{"compound": "SnMgO2", "space_group": "P4/nmm", "method": "rev-vdW-DF2", "calculated E_gap [eV]": 1.8}
{"compound": "Cd3Hg2S3Se2", "space_group": "R3m", "system": "-1.5% biaxial strain in the (0001) plane", "method": "HSE06+D3(BJ)", "calculated E_gap [eV]": 0.6}
{"compound": "hexagonal BP (boron monophosphide)", "space_group": "P-6m2", "method": "WC", "calculated E_gap [eV]": 0.0, "measured": "BP (zincblende, F-43m): band gap 2.1 eV (300 K)"}
{"compound": "NaCl (common salt)", "system": "+3% uniaxial strain along [111], other dimensions held", "method": "GW (G₀W₀@PBE)", "calculated E_gap [eV]": 8.0, "measured": "unstrained NaCl (Fm-3m): band gap 9.0 eV"}
{"compound": "rhombohedral Mn2BiSbO6", "space_group": "R3", "system": "spins ferromagnetic", "method": "SCAN", "calculated E_gap [eV]": 0.0}
{"compound": "monoclinic ordered W0.5Mo0.5S0.75Se1.25", "space_group": "Cm", "system": "+1% biaxial strain in the (100) plane", "method": "GFN1-xTB (tight binding)", "calculated E_gap [eV]": 1.4}
{"compound": "cubic MgCNi3", "space_group": "Pm-3m", "method": "revTPSS", "calculated E_gap [eV]": 0.0, "measured": "band gap 0 eV (a metal, no gap)"}
{"compound": "triclinic ordered Sn0.5Ge0.5Sb2Se4", "space_group": "P1", "method": "GLLB-SC", "calculated E_gap [eV]": 0.3}
{"compound": "monoclinic AlGa2N3", "space_group": "Cm", "system": "-1.5% biaxial strain in the (100) plane", "method": "HSE06@PBE", "calculated E_gap [eV]": 3.8, "measured": "AlGa2N3 (alloy, P63mc): band gap 4.09 eV (film, photoluminescence peak)"}
{"compound": "tetragonal SrO (strontium monoxide)", "space_group": "P4/nmm", "method": "revTPSS", "calculated E_gap [eV]": 3.5, "measured": "SrO (NaCl type, Fm-3m): band gap 6.0 eV (approximate)"}
{"compound": "orthorhombic BaTiO3 (barium metatitanate)", "space_group": "Amm2", "method": "revPBE", "calculated E_gap [eV]": 2.1, "measured": "BaTiO3 (P4mm): band gap 3.1 eV (bulk)"}
{"compound": "GeTiO4", "space_group": "P312", "method": "r2SCAN", "calculated E_gap [eV]": 4.5}